Calculated properties

With PET-MAD-S 1.6 (machine-learned potential), we obtain for Rh7 Zn1 (space group Fm-3m, cubic) a volume of 13.6 Å³/atom.

With rev-vdW-DF2, we obtain for Au2 Nb1 (space group P6/mmm, hexagonal) (-4.5% biaxial strain in the (11-20) plane) a volume of 16.3 Å³/atom. In experiments on unstrained Au2 Nb1 (P6/mmm), the volume is 16.69 Å³/atom (diffraction).

With DFT-PBEsol, we obtain for Mn5 S6 (space group P-31c, trigonal) (remark: not the ground state) a volume of 13.5 Å³/atom.

With DFT-PBEsol, we obtain for Ge5 S5 Se1 Sn1 (space group P3m1, trigonal) (at 4.5 GPa) a volume of 18.9 Å³/atom.